Calculated properties

r²SCAN gives Ca₂FeN₂ (space group C2/m) (evaluated at temperature T = 600 K) a lattice thermal conductivity within one 100 nm grain (a) of 3.5 W/(m K), a lattice thermal conductivity within one 100 nm grain (b) of 3.7 W/(m K) and a lattice thermal conductivity within one 100 nm grain (c) of 2.7 W/(m K).
r²SCAN predicts that Nb₂RuPtSn₂ (space group I4̄2d) has a mean phonon frequency (Nb) of 187 cm-1, a mean phonon frequency (Ru) of 195 cm-1, a mean phonon frequency (Pt) of 130 cm-1 and a mean phonon frequency (Sn) of 155 cm-1.
r²SCAN predicts that PrZnSbO (space group P4/nmm) (evaluated at temperature T = 300 K) has a lattice thermal conductivity (a) of 4.4 W/(m K), a lattice thermal conductivity (b) of 4.4 W/(m K) and a lattice thermal conductivity (c) of 1.9 W/(m K).
r²SCAN predicts that KAl(CO₃)₂ (space group R3̄) (evaluated at temperature T = 600 K) has a frequency below which heat is carried (50%) of 87 cm-1 and a frequency below which heat is carried (90%) of 338 cm-1.
r²SCAN gives PbTi₃O₇ (space group P2₁/m) a rms displacement at 298 K (Pb, a) of 0.102 Å, a rms displacement at 298 K (Pb, b) of 0.096 Å, a rms displacement at 298 K (Pb, c) of 0.089 Å, a rms displacement at 298 K (Ti, a) of 0.069 Å, a rms displacement at 298 K (Ti, b) of 0.066 Å and a rms displacement at 298 K (Ti, c) of 0.069 Å.
As measured, EuPt2 (Fd-3m) has a net moment of 2.33 μB/atom (by magnetisation measurements, on a single crystal). r²SCAN predicts that cubic Laves phase EuPt₂ has a magnetic moment of 2.3 μB per atom.
r²SCAN gives NaSm₃GeS₇ (space group P6₃) a highest phonon frequency of 438 cm-1, a highest longitudinal phonon frequency at gamma of 438 cm-1, a mean phonon frequency of 203 cm-1, a Debye temperature of the mean phonon frequency of 389 K, a widest phonon gap of 54 cm-1 and a zero point energy of 37.7 meV/atom.
HSE06+SOC gives n-type carriers in HgSnS (space group Cmcm) a highest power factor over relaxation time (300 K) of 3.4 ×10¹⁰ W/(m K² s), a highest power factor over relaxation time (600 K) of 7.7 ×10¹⁰ W/(m K² s) and a highest power factor over relaxation time (900 K) of 14 ×10¹⁰ W/(m K² s).
r²SCAN gives Ca₂YW₂O₈(AsO₄) (space group I4₁/a) (evaluated at temperature T = 300 K) a median free path (heat carriers) of 11 nm, a median speed (heat carriers) of 2.3 km/s and a median lifetime (heat carriers) of 4.7 ps.
HSE06+SOC gives valence-band holes in RuSbP (space group Pmn2₁) a highest power factor over relaxation time (300 K) of 13 ×10¹⁰ W/(m K² s), a highest power factor over relaxation time (600 K) of 47 ×10¹⁰ W/(m K² s) and a highest power factor over relaxation time (900 K) of 85 ×10¹⁰ W/(m K² s).
HSE06+SOC gives valence-band holes in Ba₂Lu₂O₅ (space group Ima2) a Seebeck coefficient at 900 K (doping 1e+18 per cm³) of 682 μV/K, a Seebeck coefficient at 900 K (doping 1e+19 per cm³) of 484 μV/K, a Seebeck coefficient at 900 K (doping 1e+20 per cm³) of 289 μV/K and a Seebeck coefficient at 900 K (doping 1e+21 per cm³) of 120 μV/K.
r2SCAN+SOC gives holes in Li3RhH4 (space group Cmcm) (remark: The undoped crystal's own electrons and holes change the coefficient by 10 μV/K or more up to 10¹⁹ per cm³ at 600 K and up to 10²⁰ at 900 K, and the second set's often at heavier doping and lower temperature too. Those values, of which some even have their sign reversed, hang on the gap, and on giving electrons and holes the same relaxation time. r2SCAN usually makes a gap too narrow. HSE06 gives these bands a gap of 1.00 eV) a highest power factor over relaxation time (300 K) of 67 ×10¹⁰ W/(m K² s), a highest power factor over relaxation time (600 K) of 110 ×10¹⁰ W/(m K² s) and a highest power factor over relaxation time (900 K) of 130 ×10¹⁰ W/(m K² s).
r2SCAN+rVV10 predicts that Lu(OH)₂Cl (space group P2₁/m) has a highest phonon frequency of 3714 cm-1, a highest longitudinal phonon frequency at gamma of 3714 cm-1, a mean phonon frequency of 750 cm-1, a Debye temperature of the mean phonon frequency of 1438 K, a widest phonon gap of 2775 cm-1 and a zero point energy of 139.4 meV/atom.
r2SCAN+rVV10 gives K2SiS3 (space group C2/m) a mean on site force constant (K) of 30 N/m, a mean on site force constant (Si) of 312 N/m and a mean on site force constant (S) of 137 N/m.
r2SCAN and r2SCAN+rVV10 gives Ba₅Bi₂O₂ (space group P4/mmm) a static dielectric constant of 32.
r2SCAN+SOC predicts that Ca3GaAs3 (space group Pnma) (remark: The undoped crystal's own electrons and holes change the coefficient by 10 μV/K or more up to 10¹⁹ per cm³ at 900 K, and the second set's often at heavier doping and lower temperature too. Those values hang on the gap, and on giving electrons and holes the same relaxation time. r2SCAN usually makes a gap too narrow. HSE06 gives these bands a gap of 0.95 eV) has a undoped conductivity over relaxation time (a, 600 K) of 0.0036 ×10¹⁸ per Ω m s, a undoped conductivity over relaxation time (a, 900 K) of 0.058 ×10¹⁸ per Ω m s, a undoped conductivity over relaxation time (b, 600 K) of 0.015 ×10¹⁸ per Ω m s, a undoped conductivity over relaxation time (b, 900 K) of 0.26 ×10¹⁸ per Ω m s, a undoped conductivity over relaxation time (c, 600 K) of 0.0022 ×10¹⁸ per Ω m s and a undoped conductivity over relaxation time (c, 900 K) of 0.034 ×10¹⁸ per Ω m s.
r²SCAN predicts that Sm(SeO₃)Cl (space group Pnma) has a highest phonon frequency of 903 cm-1, a highest longitudinal phonon frequency at gamma of 903 cm-1, a mean phonon frequency of 298 cm-1, a Debye temperature of the mean phonon frequency of 572 K, a widest phonon gap of 106 cm-1 and a zero point energy of 55.4 meV/atom.
r²SCAN predicts that SbO(SO₄) (space group P1̄) has a formation energy of -1.3 eV per atom.
r²SCAN predicts that FePS (space group P21/c) has a rms displacement at 298 K (Fe, a) of 0.048 Å, a rms displacement at 298 K (Fe, b) of 0.048 Å, a rms displacement at 298 K (Fe, c) of 0.047 Å, a rms displacement at 298 K (P, a) of 0.057 Å, a rms displacement at 298 K (P, b) of 0.056 Å and a rms displacement at 298 K (P, c) of 0.058 Å.
r2SCAN and HSE06 predicts that Y₄MnOS₆ (space group P6₃mc) (remark: signs depend on the cell's orientation) has a piezoelectric strain coefficient (d15) of -22.2 pC/N, a piezoelectric strain coefficient (d31) of 0.1 pC/N and a piezoelectric strain coefficient (d33) of -1.5 pC/N.
HSE06+SOC gives valence-band holes in strontium gallium sulfide (SrGa₂S₄) (space group Cccm) a Seebeck coefficient at 600 K (doping 1e+18 per cm³) of 702 μV/K, a Seebeck coefficient at 600 K (doping 1e+19 per cm³) of 504 μV/K, a Seebeck coefficient at 600 K (doping 1e+20 per cm³) of 307 μV/K and a Seebeck coefficient at 600 K (doping 1e+21 per cm³) of 120 μV/K.
r2SCAN+rVV10 predicts that Ba₂(H₂PO₃)₂(C₂O₄) (space group C2/c) (remark: without LO-TO splitting) has a highest zone-center phonon of 2942 cm⁻¹.
HSE06+SOC gives electrons in Ba5PtSe4 (space group I4/mmm) a highest power factor over relaxation time (300 K) of 7.7 ×10¹⁰ W/(m K² s), a highest power factor over relaxation time (600 K) of 14 ×10¹⁰ W/(m K² s) and a highest power factor over relaxation time (900 K) of 20 ×10¹⁰ W/(m K² s).
r2SCAN+SOC gives holes in AgGaSeS (space group Cc) a Seebeck coefficient at 900 K (doping 1e+18 per cm³) of 724 μV/K, a Seebeck coefficient at 900 K (doping 1e+19 per cm³) of 534 μV/K, a Seebeck coefficient at 900 K (doping 1e+20 per cm³) of 341 μV/K and a Seebeck coefficient at 900 K (doping 1e+21 per cm³) of 170 μV/K.